Compound; Symmetry; Case; Theory; Remark; Result; experimental value
Sr2CuO2I2; -; sheet, +1% biaxial strain in its plane; PBE+D3(BJ); -; work function 5.97 eV; -
HfSi₃C₃Sn; P3m1; -; SevenNet-l3i5 (machine-learned potential); doubtful: it includes the strain energy of another functional's geometry; formation energy 0.06 eV/atom; -
CdI2-type HfS₂; -; under biaxial strain of -1% in the (0001) plane; DFT-LDA; -; volume 20.2 Å³/atom; -
In₂LiAgPt₄; P4/mmm; cell parameters taken from Pt₄AgCuIn₂; DFT-LDA; -; "mean distance to the nearest neighbour 2.742 Å; mean distance from the Li site to its 12 nearest neighbours 2.762 Å"; -
SnTiS₄; P-3m1; under biaxial strain of +0.8% in the (0001) plane; PBE+D3(BJ); -; volume 20.6 Å³/atom; -
rock-salt CaO; Fm-3m; at 3 GPa; PBE+D3; doubtful; volume 13.5 Å³/atom; CaO (Fm-3m) at ambient pressure: volume = 13.91 Å³/atom (diffraction)
Nb₂Ti₄C₃N₃; Pm; under biaxial strain of +1.6% in the (001) plane; GGA-PBEsol; -; volume 10.2 Å³/atom; -
Ga₃PAs₂; Cc; under biaxial strain of +1.5% in the (010) plane; PBE0@PBE; -; computed band gap 2.05 eV; -
MoTaTe4; P-6m2; -; r²SCAN; -; density of states within about 0.2 eV of the Fermi level 0.489 states/eV per atom; -
Sc2InGaN4; P3m1; P3m1 order with 30% unlike pairs; PET-OMat-S (machine-learned potential); -; volume 14.3 Å³/atom; -
Ga₅In₃Se₈; -; two-dimensional structure, biaxial strain ε∥ = +2%; DFT-LDA; -; ionization potential 5.92 eV; -
Zn₃CaO₄; I-42m; -0.5% axial strain in the [100] direction; r²SCAN; -; computed band gap 1.92 eV; -
wurtzite ZnO; P63mc; -; PBE0@PBE; -; computed band gap 3.19 eV; band gap = 3.37 eV (wurtzite, bulk)
Ni₂Pt₂GeSi₃; Pm; -; GGA-PBE; -; density of states within about 0.2 eV of the Fermi level 0.353 states/eV per atom; -
BeTeO₄; I-4; -; rSCAN; doubtful: it includes the strain energy of another functional's geometry; formation energy -1.53 eV/atom; -
Pd; Cmcm; -; r²SCAN; -; "density of states within about 0.2 eV of the Fermi level 1.513 states/eV per atom; mean Fermi velocity 3.427 10⁵ m/s; energy relative to the I4/mmm structure 105.1 meV/atom"; -
Ti2PtNiSi2; Pmn21; -; SevenNet-l3i5 (machine-learned potential); -; lowest optical phonon at the zone centre (negative if imaginary) 88.36 cm⁻¹; -
TlMn₃Te₃; P6₃/m; -; GGA-PBEsol; -; magnetic moment 0.44 μB/atom; -
rocksalt SrO; -; -; GW (G₀W₀@PBE); -; computed band gap 5.09 eV; band gap = 5.8 eV
InSbO₄; P-4m2; -; MACE-MPA-0 (machine-learned potential); -; volume 11.6 Å³/atom; -
Li2PbTa2O7; I4/mmm; -; GGA-PBEsol; -; volume 11.9 Å³/atom; -
Al₂GaBAs₄; Cm; -; SevenNet-l3i5+D3(BJ) (machine-learned potential); -; volume 20.3 Å³/atom; -
WPb₂O₅; C2/m; -; r²SCAN; -; formation energy -1.88 eV/atom; -
WTa₃C₄; Pm-3m; -; GGA-PBE; doubtful: it includes the strain energy of another functional's geometry; formation energy -0.43 eV/atom; -
Ga₂TeSe; P-6m2; under an applied pressure of 1 GPa; PBE+D3(BJ); -; lowest optical phonon at the zone centre (negative if imaginary) 24.34 cm⁻¹; -
GeSn₃; P2/m; -; DFT-LDA; -; computed band gap 0.00 eV; -
B2 AlPd; -; -; revPBE; without LO-TO splitting; highest zone-center phonon 220 cm-1; -
Sc4Fe2InAl; Pmmm; +2.4% biaxial strain in the (010) plane; MACE-MPA-0 (machine-learned potential); -; volume 18.7 Å³/atom; -
VCuNi; Imm2; -; RPBE; doubtful: it includes the strain energy of another functional's geometry; formation energy -0.07 eV/atom; -
SiGe; P6₃/mmc; -2.4% axial strain in the [11-20] direction; GGA-PBEsol; -; "lattice constant c 12.88 Å; density 3.964 g/cm³; mean distance to the nearest neighbour 2.362 Å; shortest distance from Ge to its first shell of neighbours 2.383 Å; longest distance from Ge to its first shell of neighbours 2.470 Å; mean transverse strain 0.488 %"; -
metacinnabar (HgS); -; cell parameters taken from CdS; Stillinger-Weber (force field); without LO-TO splitting; highest zone-center phonon 353 cm-1; HgS (F-43m): highest zone-centre phonon = 177 cm⁻¹ (film, optical spectra)
Ru₆NbTa; P4/mmm; under biaxial strain of -1.6% in the (001) plane; DFT-LDA; -; "density of states within about 0.2 eV of the Fermi level 1.095 states/eV per atom; mean in-plane stress, positive in tension -7.195 GPa"; -